{"compound": "LuYO₃", "space_group": "P6₃/mmc", "method": "r²SCAN", "shear modulus μ [GPa]": 67, "elastic modulus [GPa]": 176}
{"compound": "SrCu2Sb2", "space_group": "P4/nmm", "method": "r²SCAN", "shear modulus μ [GPa]": 23, "elastic modulus [GPa]": 61}
{"compound": "rock-salt ZnS", "method": "r²SCAN", "shear modulus μ [GPa]": 54, "elastic modulus [GPa]": 138, "experiment": "ZnS (F-43m): Young's modulus 87.6 GPa; ZnS (phase not stated): shear modulus 31 GPa (polycrystal, 298 K)"}
{"compound": "α-Li₃BN₂", "method": "r²SCAN", "shear modulus μ [GPa]": 52, "elastic modulus [GPa]": 126}
{"compound": "Ti₃ON", "space_group": "C2/m", "method": "r²SCAN", "shear modulus μ [GPa]": 99, "elastic modulus [GPa]": 255}
{"compound": "Ca4TiN4", "space_group": "P-1", "method": "r²SCAN", "shear modulus μ [GPa]": 48, "elastic modulus [GPa]": 125}
{"compound": "Rb₃Se₅", "space_group": "P1", "method": "r²SCAN", "shear modulus μ [GPa]": 5, "elastic modulus [GPa]": 13}
{"compound": "Cu2TiTe3", "space_group": "C2/m", "method": "r²SCAN+rVV10", "shear modulus μ [GPa]": 30, "elastic modulus [GPa]": 75}
{"compound": "Mg₂CdO₃", "space_group": "P3̄m1", "method": "r²SCAN+rVV10", "shear modulus μ [GPa]": 93, "elastic modulus [GPa]": 233}
{"compound": "Ra4Hf3TiO12", "space_group": "P4/mmm", "method": "r²SCAN", "shear modulus μ [GPa]": 109, "elastic modulus [GPa]": 269}
{"compound": "Ca2Cu3SbO6", "space_group": "R-3c", "method": "r²SCAN", "shear modulus μ [GPa]": 38, "elastic modulus [GPa]": 100}
{"compound": "Bi2ScSe4Cl", "space_group": "C2/m", "method": "r²SCAN+rVV10", "shear modulus μ [GPa]": 21, "elastic modulus [GPa]": 53}